Calculated properties

HSE03 predicts that the (10-10) surface of Zr2Co3Al in P63/mmc (8.7 Å film) has a work function of 3.7 eV.
PBEsol+D3(BJ) gives the (100) AlB2P2As surface in I-4m2 (5.2 Å thin film) (remark: doubtful: the cell's symmetry or starting geometry may have kept it from a lower structure) a work function of 5.2 eV.
HSE06 predicts that the (11-20) HfAuAl surface in P-6m2 (6.6 Å thin film) has a work function of 4.5 eV.
PBEsol gives the (010) CoPdAu2Sn4 surface in C2/m (10.3 Å thin film) a work function of 4.6 eV.
PBEsol gives the (100) WPt4Cu3 surface in I4/mmm (5.8 Å thin film) a work function of 5.3 eV.
r2SCAN predicts that the (0001) Te surface in P3121 (9.9 Å thin film) has a work function of 4.7 eV. In the lab, Te (P3121) shows a work function of 4.95 eV.
HSE06 predicts that the (010) surface of Ti3Mo5 in C2/m (11.2 Å film) has a work function of 4.7 eV.
HSE06 predicts that the (010) surface of TiNb2Mo3 in Cmm2 (6.8 Å film) has a work function of 4.7 eV.
HSE06 predicts that the (110) NbMo4Cr surface in P4/mmm (8.8 Å thin film) has a work function of 4.7 eV.
PBEsol gives a (001)-oriented film of Nb2Co7 (approximately 12 Å thick, with Ru on the outermost Co sites) a work function of 5.1 eV.
PBEsol predicts that a (100) film of LaIrAl3 (about 9 Å thick, with Ga for the outermost Al) has a work function of 3.9 eV.
r2SCAN predicts that the (110) surface of V3Ir in Fm-3m (10.5 Å film) has a work function of 4.8 eV.
SCAN+rVV10 predicts that the (110) surface of ScAuAg in P4/mmm (9.9 Å film) has a work function of 4.2 eV.
optB88-vdW gives the (001) surface of Hf5C4N in I4/m (9.2 Å film) a work function of 3.9 eV.
r²SCAN+rVV10 gives the (100) Mg4Rh3Cu surface in I4/mmm (10.9 Å thin film) a work function of 4.2 eV.
HSE06 predicts that the (010) surface of Au2Zn2Al in Cmc21 (13.7 Å film) has a work function of 4.3 eV.
r2SCAN gives a (11-20)-oriented film of SrCaRhGa (film thickness ~11 Å, plane indexed on the ordered lattice, Sn replacing the outermost Ga atoms) a work function of 3.3 eV.
LDA predicts that the (11-20) CoPt2Ni4 surface in R3m (6.5 Å thin film) has a work function of 4.7 eV.
PBEsol predicts that the (101) Y3Ag2In surface in P4/mmm (3.4 Å thin film) has a work function of 3.7 eV.
HSE06 gives the (110) Pt2Ni8Ga surface in C2/m (10.4 Å thin film) (remark: doubtful) a work function of 4.4 eV.
HSE12s gives the (100) CuZn8 surface in I4/mmm (8.0 Å thin film) a work function of 4.1 eV.
LDA gives the (100) surface of CoTi2Ge2 in P4/mbm (6.1 Å film) a work function of 4.1 eV.
PBEsol predicts that the (100) La2SbTe3 surface in P4/nmm (4.4 Å thin film) has a work function of 5.1 eV.
PBEsol predicts that the (110) Ti2Ni surface in Cmcm (8.5 Å thin film) has a work function of 3.9 eV.